Computed values

1. ZnHgTi2O6 [No. 146]: r2SCAN meta-GGA mean atomic volume 11.2 A^3/atom
2. CaCd3 [No. 221]: MACE-MPA-0 (machine-learned potential) mean atomic volume 25.3 A^3/atom
3. BaCaPbBi [No. 47]: HSE06 hybrid DFT mean atomic volume 34.8 A^3/atom
4. titanium(IV) selenide (TiSe2) [No. 136]: SCAN+rVV10 mean atomic volume 22.5 A^3/atom [expt.: TiSe2 (P-3m1): volume 21.60 Å³/atom (diffraction)]
5. Cd5ZnSTe5 [No. 156]: r2SCAN meta-GGA mean atomic volume 32.4 A^3/atom
6. SiH3I [No. 31], at 1.5 GPa: CHGNet 0.3.0+D3(BJ) (machine-learned potential) mean atomic volume 15.0 A^3/atom [expt.: SiH3I (P21/c) at ambient pressure: volume 19.59 Å³/atom (diffraction)]
7. Sc2In2N [No. 166]: DFT (PBEsol) mean atomic volume 18.5 A^3/atom
8. ScSb3Se3Te3 [No. 6]: rVV10 mean atomic volume 30.5 A^3/atom
9. Ni2CuIn4 [No. 139]: DFT-LDA mean atomic volume 16.6 A^3/atom
10. SnSi7 [No. 146]: optPBE-vdW mean atomic volume 20.3 A^3/atom
11. Ba2WAlO6 [No. 225]: WC mean atomic volume 12.4 A^3/atom
12. In2CH2 [P-3m1]: HSE06 hybrid DFT mean atomic volume 17.6 A^3/atom